| compound | space group | case | experiment | functional | remark | maximum zone-center phonon frequency (no LO-TO splitting) [1/cm] |
|---|---|---|---|---|---|---|
| gray antimony (Sb) | - | (0001) in-plane biaxial strain of +2%, no out-of-plane cell relaxation | unstrained Sb (rhombohedral beta-antimony, R-3m): highest zone-centre phonon = 150.1 cm⁻¹ (Raman microscopy) | GGA-PBEsol | without LO-TO splitting | 136 |
| WPt2 | Immm | - | - | GGA-PBEsol | without LO-TO splitting | 190 |
| CuPt-ordered InAlP2 | R3m | - | - | PET-OMAD-S (machine-learned potential) | without LO-TO splitting | 412 |
| HfWAlC | P-6m2 | - | - | GGA-PBEsol | without LO-TO splitting | 673 |
| LuRu2Si2 | I4/mmm | - | - | PET-OMAD-S (machine-learned potential) | without LO-TO splitting | 428 |
| NiAl | P4/mmm | lattice parameters set to TiAl values | - | GGA-PBEsol | without LO-TO splitting | 111 |
| alpha-Ti | P63/mmc | under an applied pressure of 9 GPa | - | MEAM (force field) | without LO-TO splitting | 292 |
| NbSiC2 | P3m1 | - | - | MACE-MPA-0 (machine-learned potential) | without LO-TO splitting | 528 |
| TiNbMoRu | F-43m | - | - | GGA-PBEsol | without LO-TO splitting | 267 |
| TiRuCN | P3m1 | - | - | GGA-PBEsol | without LO-TO splitting | 700 |
| A15 Mo3Ge | - | - | - | PET-OMAD-S (machine-learned potential) | without LO-TO splitting | 271 |
| Heusler ScCu2Ga | Fm-3m | - | - | PET-OMAD-S (machine-learned potential) | without LO-TO splitting | 258 |
| rock-salt SnSb | Fm-3m | - | - | GGA-PBEsol | without LO-TO splitting | 87 |
| TiTaNb2C4 | I-4m2 | - | - | r²SCAN | without LO-TO splitting | 649 |
| K2NiF4-type Sr2TiO4 | - | - | highest zone-centre phonon = 578 cm⁻¹ (powder, Raman) | GGA-PBEsol | without LO-TO splitting | 557 |
| W3Nb2 | R-3m | - | - | SevenNet-l3i5 (machine-learned potential) | without LO-TO splitting | 205 |